Computed values

Compound	Symmetry	Case	Theory	Remark	Highest Γ-point phonon frequency [cm^-1]	experiment
AlInB₂P₄	No. 25	pressurized to 5 GPa	HSE06 hybrid DFT	without LO-TO splitting	702	-
TiAl3-type Ni₃Ta	-	-	HSE06 hybrid DFT	without LO-TO splitting	260	-
Cu₃V	No. 221	same cell size and shape as VIr₃	HISS	without LO-TO splitting	248	-
Cu₃NbMg₂	No. 123	-	HSE06 hybrid DFT	without LO-TO splitting	248	-
ReV₇	No. 139	-	HSE06 hybrid DFT	without LO-TO splitting	302	-
Al₆PAs₅	No. 156	-	PET-MAD-S 1.6+D3(BJ) (machine-learned potential)	without LO-TO splitting	447	-
PdTiZr	No. 129	under biaxial strain of +1.6% in the (001) plane	r2SCAN meta-GGA	without LO-TO splitting	286	-
CuTaHf₂	No. 123	-	r2SCAN meta-GGA	without LO-TO splitting	177	-
Y₆P₃TeS₂	No. 12	under +1.12% shear between [100] and [010]	r2SCAN meta-GGA	without LO-TO splitting	347	-
ordered Sr₀.₅Ca₀.₅Br	No. 166	-	DFT (PBEsol)	without LO-TO splitting	161	-
IrRuY	No. 74	under biaxial strain of -3% in the (001) plane	DFT (PBEsol)	without LO-TO splitting	263	-
rhombohedral aluminium carbide	-	under +3.38% shear between [11̄00] and [0001]	r2SCAN meta-GGA	without LO-TO splitting	883	Al4C3 (R-3m): highest zone-centre phonon 864 cm⁻¹ (the highest of six Raman-active modes, at room temperature, by Raman spectroscopy, on a powder)
ZnAl2HfN4	I-42m	-	r2SCAN meta-GGA	without LO-TO splitting	752	-
Sn₂SiC	No. 156	-	HSE06 hybrid DFT	without LO-TO splitting	826	-
Sn₂CdPbSe₄	No. 12	under biaxial strain of +3% in the (010) plane	DFT (PBEsol)	without LO-TO splitting	148	-
GaSb3As4	P-3m1	on the lattice of GaAl3As4	SevenNet-l3i5 (machine-learned potential)	without LO-TO splitting	243	-
Hf4CoSi	I422	-	DFT (PBEsol)	without LO-TO splitting	356	-
ZnAgKS₂	No. 13	-	r2SCAN meta-GGA	without LO-TO splitting	322	-
ZnN₆	No. 14	-	rVV10	without LO-TO splitting	2179	-
Mo₂TaZrGe₂	No. 99	-	HSE06 hybrid DFT	without LO-TO splitting	279	-
Ni₇Mn	No. 225	(001) plane strained biaxially by -2.25%, remaining dimensions unchanged	r2SCAN meta-GGA	without LO-TO splitting	350	-
RhZr₂Mg	No. 99	pressurized to 1.5 GPa	MACE-MPA-0 (machine-learned potential)	without LO-TO splitting	244	-
Y2OSeF2	R-3m	-	DFT (PBEsol)	without LO-TO splitting	541	-
Au₆PdCd	No. 139	pressurized to 4 GPa	PET-OMat-S (machine-learned potential)	without LO-TO splitting	160	-
ScRhAu2	P4/mmm	-3% uniaxial strain along [110]	HSE06 hybrid DFT	without LO-TO splitting	222	-
ZnPdRuY₂	No. 44	same cell size and shape as Y₂RuNiZn	PET-OMat-S (machine-learned potential)	without LO-TO splitting	251	-
half-Heusler BiCoZr	-	[110] axis strained uniaxially by -1%	r2SCAN meta-GGA	without LO-TO splitting	223	-
SnTi₄GeAs₂Te₄	No. 121	pressurized to 1.5 GPa	rVV10	without LO-TO splitting	252	-
Zn₃Ca₂Se₄Te	No. 44	-	DFT (PBEsol)	without LO-TO splitting	272	-
GaLiSSe	No. 24	under biaxial strain of -3% in the (010) plane	SevenNet-0 (machine-learned potential)	without LO-TO splitting	317	-
LiN₃ (lithium azide)	No. 166	-	PET-OMat-S (machine-learned potential)	without LO-TO splitting	2266	LiN3 (C2/m): highest zone-centre phonon 2092 cm⁻¹ (infrared-active asymmetric azide stretch)
AgCu5	Cmmm	-	DFT (PBEsol)	without LO-TO splitting	239	-